Computed values

triclinic Ga3Si6P3N16 [P1, triclinic] was studied in r2SCAN meta-GGA, where its E_f equals -0.9 eV atom⁻¹.
orthorhombic Ca2GaAlO5 [Ima2, orthorhombic] was studied in r2SCAN meta-GGA, where its shear modulus equals 77 GPa and its Young's modulus E equals 198 GPa.
Within HSE06 hybrid DFT, hexagonal Zn2W3O8 [P63mc, hexagonal] (temperature: 300) is found to have a κ_L along the highest-κ_L direction (BTE, HSE06, 300 K) of 14.23 W/(m·K), a κ_L,avg (300 K, isotopically pure, BTE, HSE06) of 11.84 W/(m·K), a relative weight of the four-phonon channel in the scattering of phonons that carry heat, from HSE06-based Boltzmann transport at 300 K of 4.7 %, a cutoff MFP giving half of the total lattice thermal conductivity at 300 K by the BTE with the HSE06 hybrid functional of 92.3 nm, a lattice thermal conductivity κ_a at 300 K (Boltzmann transport, HSE06 hybrid functional) of 14.23 W/(m·K) and a phononic thermal conductivity κ_ph parallel to the crystallographic b axis at 300 K from the BTE at the HSE06 level of 14.23 W/(m·K).
Within optB86b-vdW, rhombohedral Mo3S3Br [R-3, rhombohedral] is found to have a density of 5.67 g/cc, a decomposition energy ΔE_d (compound minus competing phases) of 24 meV/atom and a DOS at E_F of 0.54 per eV per atom.
Within r²SCAN+rVV10, a (10-1)-oriented surface of monoclinic Pb3Bi2Te6 [C2/m, monoclinic] is found to have an E_vac − E_VBM of 4.9 eV.
Within the Boltzmann equation for a metal (r²SCAN, scaled by Ziman's formula, with PBEsol's spin-orbit correction), orthorhombic BaTi2Ge2Te3 [Cmcm, orthorhombic] (spin-orbit: if heavy) is found to have an electrical resistivity due to phonon scattering at 77 K in the Ziman approximation, using r2SCAN with any correction for spin-orbit interaction of 4.04 μΩ·cm.
Within r2SCAN meta-GGA, rhombohedral NaZn2ScO4 [R-3m, rhombohedral] is found to have a density of 4.65 g/cc, a decomposition energy ΔE_d (compound minus competing phases) of 15 meV/atom and a cohesive energy per atom of 4.79 eV atom⁻¹.
CoSnTa2O8 [Cmmm] (window: 50 130) was studied in HSE06 hybrid DFT, where its HSE06 frequency of the strongest IR mode between 50 and 130 cm⁻¹ equals 78 cm-1, its IR intensity I_IR of the strongest band from 50 to 130 cm⁻¹ at the HSE06 level equals 1005 km/mol per formula unit, its HSE06 summed intensity of all IR-active modes within 50–130 cm⁻¹ per unit volume equals 7.21 km/mol per Å³, its strength of the dominant infrared absorption band in the 50–130 cm⁻¹ window normalised to the summed band strength of the whole spectrum, from the HSE06 hybrid functional equals 7 % and its highest Γ-point phonon frequency without LO–TO splitting (HSE06) equals 839 cm-1.
hexagonal Dy3BeZrS7 [P63, hexagonal] was studied in r²SCAN+rVV10, where its mean atomic volume equals 21 Å3/atom.
Within r²SCAN+rVV10, orthorhombic As2Te3 (arsenic tritelluride) [Pnma, orthorhombic] (non-spin-polarized) is found to have an E_f of 0.0 eV atom⁻¹. When As2Te3 (monoclinic, C2/m) is measured, the formation enthalpy is -37.7 kJ/mol, or -0.0781 eV/atom (298.15 K).
BaMg2WN4 [P3121] (temperature: 300) was studied in Boltzmann equation in PET-MAD, on a structure that the potential relaxed and DFT didn't, where its κ_C/(κ_P + κ_C) at 300 K (phonon BTE, ML potential) equals 3.20 %, its four-phonon scattering rate normalized to the total rate for heat-carrying phonons at 300 K (BTE with MLP force constants) equals 2.2 %, its MLIP-BTE mean free path Λ_50 at 50% thermal conductivity accumulation at 300 K equals 112.3 nm, its MLIP lattice thermal conductivity in the a direction at 300 K from the phonon BTE equals 8.10 W/(m·K), its phononic thermal conductivity κ_ph parallel to the crystallographic b axis at 300 K from the BTE with a machine learning potential (MLP) equals 8.10 W/(m·K) and its κ_ph ∥ c (300 K, BTE, ML potential) equals 8.66 W/(m·K).
hexagonal BaAl12O19 [P63mc, hexagonal] was studied in r2SCAN meta-GGA, where its E_f equals -3.3 eV atom⁻¹.
A (11-24)-oriented surface of hexagonal CaInSn [P63/mmc, hexagonal] was studied in DFT (PBEsol), where its work function equals 3.7 eV.
Within r2SCAN meta-GGA, tetragonal Cu3Ge (copper germanide) [I4/mmm, tetragonal] is found to have an E_f of 0.0 eV atom⁻¹.
CrP [P-6m2] was studied in r2SCAN meta-GGA, where its E_f equals -0.4 eV atom⁻¹. As measured, CrP (Pnma) has a formation enthalpy of -124.2 kJ/mol (298.15 K, chemical vapour transport equilibria).
calcite-type gallium borate [R-3c, rhombohedral] (temperature: 300) was studied in Boltzmann equation in the hybrid HSE06, where its mean phonon thermal conductivity at 300 K from Boltzmann transport with the HSE06 hybrid functional equals 15.63 W/(m·K), its κ_L along the lowest-κ_L direction (HSE06, 300 K) equals 15.5 W/(m·K), its ratio of κ_L along the most conductive direction to that along the least conductive at 300 K (Boltzmann transport, HSE06) equals 1.02, its phonon ⟨Γ/ω⟩ at 300 K (HSE06, BTE) equals 1.16 % and its fractional contribution of the wave-like channel to κ_ph at T = 300 K (BTE, HSE06 force constants) equals 2.58 %.